DFT results

DFT (PBEsol) predicts that orthorhombic titanium iridium silicide TiIrSi2 (Pmc21) has a volume per atom of 14.0 A^3/atom. DFT (PBE) gives Ba2SrCa3Hg4 (Pm) (remark: doubtful: it relaxed to a cell whose proportions differ from the given one's by over 8%) a volume per atom of 33.3 A^3/atom. rigid-ion Morse (force field) predicts that tetragonal strontium zirconium titanium oxide Sr2ZrTiO6 (P4/mmm) has a volume per atom of 13.2 A^3/atom. MACE-MPA-0 (machine-learned potential) predicts that rhombohedral CuGe2InO6 (R3) has a volume per atom of 11.2 A^3/atom. DFT (PBEsol) predicts that hexagonal tungsten molybdenum carbide WMoC2 (P-6m2) has a volume per atom of 10.2 A^3/atom. DFT (PBEsol) predicts that monoclinic HfO4S4TiZr2 (C2) has a volume per atom of 17.6 A^3/atom. DFT (PBEsol) gives tetragonal calcium bismuth oxide Ca4Bi2O (I4/mmm) a volume per atom of 25.8 A^3/atom. PET-MAD-S 1.6 (machine-learned potential) predicts that trigonal hafnium zirconium sulfide HfZr2S6 (P-3m1) has a volume per atom of 19.4 A^3/atom. DFT (PBEsol) predicts that Ni3PdGe2Si2 (Pm) has a volume per atom of 13.2 A^3/atom. DFT (PBE) gives WCu (P4/mmm) a volume per atom of 14.1 A^3/atom. PET-OMat-S (machine-learned potential) predicts that cubic bismuth antimonide BiSb3 (Fm-3m) has a volume per atom of 28.5 A^3/atom. PBE+D4 gives cubic boron antimonide (BSb) (F-43m) a volume per atom of 17.9 A^3/atom. r2SCAN meta-GGA predicts that monoclinic lanthanum yttrium oxide (LaYO3) (C2/m) has a volume per atom of 14.9 A^3/atom. MACE-MPA-0+D3(BJ) (machine-learned potential) gives beta-gallium(II) sulfide (P63/mmc) a volume per atom of 22.1 A^3/atom. In experiments on it, the volume is 21.57 Å³/atom (diffraction). PET-OMat-S+D3(BJ) (machine-learned potential) predicts that monoclinic GeHf5N8 (Pm) has a volume per atom of 15.2 A^3/atom. PET-OMat-S (machine-learned potential) gives hexagonal titanium molybdenum nitride TiMoN2 (P-6) a volume per atom of 10.6 A^3/atom. PET-MAD-S 1.6 (machine-learned potential) predicts that MgGeP2 (I-42d) has a volume per atom of 22.2 A^3/atom. MACE-MPA-0 (machine-learned potential) predicts that tetragonal B4BaCu4O12Sr (I422) (remark: not the ground state) has a volume per atom of 13.8 A^3/atom. SevenNet-l3i5 (machine-learned potential) predicts that ε-iron has a volume per atom of 10.3 A^3/atom. Measurements on Fe (Im-3m) find a volume of 11.70 Å³/atom (8 K, diffraction). revTPSS predicts that cubic O3SYb4 (Pm-3m) has a volume per atom of 15.6 A^3/atom. r2SCAN meta-GGA predicts that Mg3SbAsP4 (P-43m) has a volume per atom of 24.0 A^3/atom. RPBE predicts that rutile-type silica has a volume per atom of 8.2 A^3/atom. When it is measured, the volume is 7.75 Å³/atom (diffraction). vdW-DF-C09 predicts that monoclinic AlAs3GaIn2Sb (Cm) has a volume per atom of 27.5 A^3/atom. r2SCAN+D3(BJ) gives monoclinic MoS3SeW (Cm) a volume per atom of 18.6 A^3/atom.